Computed values

Q: What does DFT-r2SCAN give for Ba2Mg(BO3)2 in R-3m?
A: The B0 is 99 GPa.

Q: What does DFT-r2SCAN give for orthorhombic LaAsS in Pnma?
A: The B0 is 76 GPa.

Task: estimate the DFT-r2SCAN result for Sc2MgNi2 in P4/mbm (no spin).
Answer: B0 90 GPa

Task: estimate the r²SCAN+rVV10 result for Na2Ti2TeO8 in P43212.
Answer: B0 66 GPa

Task: estimate the DFT-r2SCAN result for orthorhombic Rh2Te in Pnma.
Answer: B0 166 GPa

Q: What does DFT-r2SCAN give for orthorhombic W2Ni2OsSi in Cmcm?
A: The B0 is 310 GPa.

Task: estimate the DFT-PBE result for cubic Cr3P in Pm-3n.
Answer: B0 263 GPa

Q: What does DFT-r2SCAN give for Cs2KRuF6 in Fm-3m?
A: The B0 is 40 GPa.

Task: estimate the r²SCAN+rVV10 result for orthorhombic MnO(OH) (manganese oxyhydroxide) in Pnma.
Answer: B0 104 GPa
In the lab, it shows a bulk modulus of 84 GPa (powder, energy-dispersive XRD in a multi-anvil press).

Q: What does DFT-r2SCAN give for hexagonal Au6In2Ga in P-62m?
A: The B0 is 97 GPa.

Q: What does r²SCAN+rVV10 give for Ruddlesden-Popper K3Zn2F7?
A: The B0 is 67 GPa.

Q: What does DFT-r2SCAN give for hexagonal Sc3Pd3BeSi2 in P-62m?
A: The B0 is 133 GPa.

Task: estimate the DFT-r2SCAN result for orthorhombic ScSiB in Imma.
Answer: B0 150 GPa

Q: What does DFT-r2SCAN give for cubic TiFeOsGe in F-43m?
A: The B0 is 250 GPa.

Task: estimate the r²SCAN+rVV10 result for triclinic PaCl4F in P-1.
Answer: B0 11 GPa

Task: estimate the DFT-r2SCAN result for L21 Cu2HfAl.
Answer: B0 149 GPa

Q: What does DFT-PBE give for tetragonal Os2Al3 in I4/mmm?
A: The B0 is 202 GPa.

Q: What does DFT-r2SCAN give for 2H-LiTaS2?
A: The B0 is 92 GPa.

Task: estimate the r²SCAN+rVV10 result for trigonal Tl2SnSb2Te6 in P-3.
Answer: B0 26 GPa

Q: What does DFT-r2SCAN give for LiTi3C2 in P63/mmc?
A: The B0 is 86 GPa.

Q: What does r²SCAN+rVV10 give for trigonal PbAs2O6 in P-31m?
A: The B0 is 134 GPa.

Q: What does r²SCAN+rVV10 give for rhombohedral PbMgGe2O6 in R-3?
A: The B0 is 65 GPa.

Task: estimate the DFT-r2SCAN result for hexagonal Gd2ThSi6 in P6/mmm.
Answer: B0 97 GPa

Q: What does DFT-r2SCAN give for tetragonal ThIrAl2Si in I4mm?
A: The B0 is 125 GPa.